crystal  symmetry  system  observed  theory  remark  result
beta-GaCo  -  +1% uniaxial strain along [001]  unstrained GaCo (Pm-3m): volume = 11.92 Å³/atom (diffraction)  PBEsol  -  atomic volume 12 Å3/atom
ordered Hg0.375Zn0.625S0.625Se0.375  P3m1  -1.2% biaxial strain in the (0001) plane  -  r2SCAN  -  elastic strain energy 2.269 meV/atom; average of the two in-plane principal stresses (tension taken as positive) -1.336 GPa
KCO2H  Cmcm  -  -  HSE06  -  calculated Eg (direct) 6.034 eV
VCa2O3  Immm  +1.6% uniaxial strain along [010]  -  PBEsol  -  calculated electronic band gap 1.0 eV
W2RhAl  I4/mmm  on the lattice of W2RhCo  -  PBEsol  -  ⟨dNN⟩ 2.676 Å; ⟨d⟩ from the Al site to its 12 NNs 2.681 Å
TiRb2Cl6  P-3m1  -  -  CAM-B3LYP  -  calculated Eg (direct) 6.464 eV
InZnAgMn  P4mm  -1.5% uniaxial strain along [110]  -  HSE06  doubtful: it relaxed to a cell whose proportions differ from the given one's by over 8%  atomic volume 18 Å3/atom
MoY6O12  R-3  +3% shear strain between [11-20] and [1-100]  -  PBEsol  -  static dielectric constant ε0 28
Nb5Ti  P-6m2  -  -  HISS  -  K0 166 GPa
AuNaTe  F-43m  -  -  PBEsol  -  frequency of the lowest Γ-point optical mode (negative values denote imaginary frequencies) 71.18 cm⁻¹
TiZn3  P4/mmm  -  -  r2SCAN  doubtful  mean carrier speed at the Fermi energy 5.276 10⁵ m/s
Sn2ZrSe6  R-3  -  -  rVV10  -  near-Fermi-level density of states (DOS, window half-width ≈ 0.2 eV) 0.344 states/eV per atom
ZnPbBr4  P2/m  -  -  SevenNet-l3i5+D3(BJ) (machine-learned potential)  -  atomic volume 30 Å3/atom
LiNiBr4  I-4  -  -  r2SCAN0  not the ground state  calculated electronic band gap 3.1 eV
ordered Ga1.5Al1.5BP4  R3m  -  -  PBEsol  -  atomic volume 18 Å3/atom
Mo3TiC2N2  I4/mmm  -  -  r2SCAN+SOC  -  near-Fermi-level density of states (DOS, window half-width ≈ 0.2 eV) 0.585 states/eV per atom
ZnLiAgTe2  P3m1  -  -  MVS  -  harmonic average of the effective mass of holes over crystal directions 0.393 m₀
ordered NaLi2P0.5Sb0.5  Pmm2  -  -  HSE06  -  frequency of the lowest Γ-point optical mode (negative values denote imaginary frequencies) 79.91 cm⁻¹
TiNb2VN4  Pmm2  -  -  PBEsol  -  ΔEf -1.4 eV atom⁻¹
P2OS2  Cmc21  -  -  HSE06+D3(BJ)  -  frequency of the lowest Γ-point optical mode (negative values denote imaginary frequencies) 46.87 cm⁻¹
GaSbS2  P2/c  -  -  BEEF-vdW  -  atomic volume 23 Å3/atom
ZnNiBaCl6  P312  -  -  HSE06  -  ΔEf -1.7 eV atom⁻¹
ordered YInSe2.5S0.5  Cm  -  -  r2SCAN+D3(BJ)  -  atomic volume 28 Å3/atom
AlB5N6  P3m1  -  -  HSE06+BSE  -  exciton binding energy (lowest direct state) 0.779 eV; photon energy of the first optically allowed exciton resonance 5.515 eV; 589 nm refractive index with excitonic contributions included 2.145